First-principles data

Si7P6S2 in P2/m | r²SCAN | mean atomic volume 25.3 Å^3/atom
Ti2SnH3 in I4/mmm | r²SCAN | mean atomic volume 10.8 Å^3/atom
hexagonal LiLaGe in P-62m | GGA-PBE | mean atomic volume 23.9 Å^3/atom
hexagonal Na2Pt in P6/mmm | GGA-PBE | mean atomic volume 19.4 Å^3/atom
orthorhombic Sc2Zr3IrPt2 in Ama2 | r²SCAN | mean atomic volume 19.6 Å^3/atom
Li2Ni2O3 in Pmmm | r²SCAN | mean atomic volume 9.2 Å^3/atom
MgRhF6 in R-3 | r²SCAN | mean atomic volume 12.2 Å^3/atom
cubic PtZnSn in F-43m | r²SCAN | mean atomic volume 19.5 Å^3/atom
tetragonal Lu3Zr4Pd8 in I4/mmm, no spin | r²SCAN | mean atomic volume 19.0 Å^3/atom
monoclinic Gd2O3 in C2/m | r²SCAN | mean atomic volume 14.5 Å^3/atom; vs measured: Gd2O3 (Ia-3): volume 15.80 Å³/atom (293 K, diffraction)
hexagonal thorium ditelluride in P63/m | r2SCAN+rVV10 | mean atomic volume 33.7 Å^3/atom
hexagonal LuCuIn in P-62m | r²SCAN | mean atomic volume 19.9 Å^3/atom
tetragonal Rb2SnOF4 in P4/mmm | r2SCAN+rVV10 | mean atomic volume 19.1 Å^3/atom
rhombohedral NiGaSb in R-3m | r²SCAN | mean atomic volume 19.5 Å^3/atom
monoclinic CsBaBiF6 in P21/m | r²SCAN | mean atomic volume 19.9 Å^3/atom
orthorhombic ThNiSn in Pnma | r²SCAN | mean atomic volume 21.9 Å^3/atom; vs measured: ThNiSn (F-43m): volume 23.35 Å³/atom (diffraction)
orthorhombic Ca2Si3 in Cmcm | r²SCAN | mean atomic volume 21.6 Å^3/atom
testibiopalladite (PdSbTe) | r²SCAN | mean atomic volume 24.1 Å^3/atom; vs measured: volume 23.27 Å³/atom (diffraction)
CuSe in P-3m1 | r²SCAN | mean atomic volume 19.7 Å^3/atom; vs measured: CuSe (P63/mmc): volume 19.31 Å³/atom (diffraction)
Ca3PrPd4 in P4/mmm | r²SCAN | mean atomic volume 22.3 Å^3/atom
trigonal Ba2IrI2 in P-3m1 | vdW-DF-cx | mean atomic volume 41.4 Å^3/atom
monoclinic GeTe3 in C2/m | r2SCAN+rVV10 | mean atomic volume 29.0 Å^3/atom
Cs8S11 in Pm | r2SCAN+rVV10 | mean atomic volume 34.5 Å^3/atom
calcite lutetium orthoborate | r2SCAN+rVV10 | mean atomic volume 11.2 Å^3/atom; vs measured: volume 11.31 Å³/atom (diffraction)
wurtzite boron monophosphide | r²SCAN | mean atomic volume 11.7 Å^3/atom; vs measured: BP (F-43m): volume 11.68 Å³/atom (diffraction)
tetragonal CsNi4Ga2Se2 in P4/mmm, no spin | GGA-PBE | mean atomic volume 18.5 Å^3/atom
Lu2NiSi in Amm2 | GGA-PBE | mean atomic volume 19.9 Å^3/atom
cubic ScV2Al20 in Fd-3m | BEEF-vdW | mean atomic volume 16.2 Å^3/atom; vs measured: volume 16.56 Å³/atom (diffraction)
tetragonal TlLaOF2 in P4/nmm | vdW-DF-cx | mean atomic volume 18.4 Å^3/atom
orthorhombic ThRu2B2 in Fddd | r²SCAN | mean atomic volume 14.9 Å^3/atom
orthorhombic Ca5Y2Se8 in Immm | r²SCAN | mean atomic volume 27.3 Å^3/atom
tetragonal NaAg2TaS4 in I-42m | r2SCAN+rVV10 | mean atomic volume 21.3 Å^3/atom